Calculated properties

TiInO3 in P-31m
functional: HSE06 hybrid DFT
volume: 15 Å³ per atom

Mn3O4 in I41/amd, double counting: following, kelvin: 600
functional: PBEsol+DMFT at 600 K, paramagnetic
gap of the paramagnet by DMFT: 2.3 eV
paramagnet's largest lasting local moment along one axis by DMFT: 4.8 μB
largest instantaneous local moment along one axis by DMFT: 4.83 μB

NaAuSe2 in C2/m
functional: HSE06 hybrid DFT
volume: 27 Å³ per atom
experimental value: NaAuSe2 (P21/c): volume 23.74 Å³/atom (diffraction)

U2O11P2 in I4/mmm
functional: r2SCAN meta-GGA
net moment: 0.0 μB per atom